formula, space group, case, functional, remark, result, experiment
HfVF6, I4/mmm, -, DFT-PBEsol, -, volume per atom 16.3 Å^3/atom, HfVF6 (Fm-3m): volume 16.25 Å³/atom (diffraction)
ScNiBi2, #129, 0.5 GPa, DFT-PBEsol, -, density of states within about 0.2 eV of the Fermi energy 0.630 states/eV per atom, -
SrMg4Ge3, #123, -, DFT-r2SCAN, -, density of states within about 0.2 eV of the Fermi energy 0.114 states/eV per atom, -
VNiSb, #62, using the VNiAs cell parameters, DFT-PBEsol, -, density of states within about 0.4 eV of the Fermi energy 0.852 states/eV per atom, -
Cu2As2O7 (copper diarsenate), #12, [001] axis strained uniaxially by -0.8%, DFT-PBEsol, -, volume per atom 12.4 Å^3/atom, "unstrained Cu2As2O7 (C2/c): volume 12.40 Å³/atom (293 K, diffraction)"
InGaMgO4, #160, "biaxially strained by +1.6% in the (0001) plane, cell otherwise fixed", DFT-r2SCAN, -, "energy relative to the unstrained structure 6.774 meV per atom; average in-plane normal stress (+ tensile, − compressive) 5.945 GPa", -
CrNi6Pb, #123, -, DFT (LDA), -, net magnetic moment μ 0.22 μ_B/atom, -
Hf4Nb4Mo, I4/mmm, -, DFT-PBEsol, -, density of states within about 0.2 eV of the Fermi energy 1.460 states/eV per atom, -
hexagonal boron nitride, -, [1-100] axis strained uniaxially by +0.5%, r2SCAN+rVV10, -, mean strain normal to the load axis -0.035 %, -
Ti5Fe4Ir, #123, -, DFT-r2SCAN, doubtful, bulk modulus K 59 GPa, -
Y3TaS7, #63, -, DFT-PBEsol, doubtful, conduction-band effective mass 0.31 m₀, -
ordered Hf0.75Ti0.25Se1.25Te0.75, #156, -, rev-vdW-DF2, -, formation energy per atom -1.10 eV per atom, -
SrGeP2O8, C2/m, -, DFT-r2SCAN, -, onset of the high-absorption region (α ≥ 10/μm) 6.408 eV; R(589 nm) 6.604 %; real part of the complex refractive index at 589 nm 1.692; extinction coefficient at 589 nm 0.000; real part of the complex refractive index at 193 nm 2.023; extinction coefficient at 193 nm 0.156, -
Mo2As3, #12, [001] axis strained uniaxially by +2%, DFT-r2SCAN, -, density of states within about 0.2 eV of the Fermi energy 0.356 states/eV per atom; energy relative to the unstrained structure 3.051 meV per atom; stress along the uniaxial loading direction (positive for tension) 3.004 GPa, -
Sc3InO6, #146, -, WC, -, conduction-band effective mass 0.58 m₀, -
ordered NbGa0.75Al0.25, #25, -, DFT-r2SCAN, -, ρ_calc 7.626 g/cm^3; mean NN distance 2.546 Å; cell length a 3.518 Å; b lattice parameter 3.773 Å; c lattice constant 9.970 Å; mean bond length between the Nb site and its 7 nearest neighbours 2.754 Å, -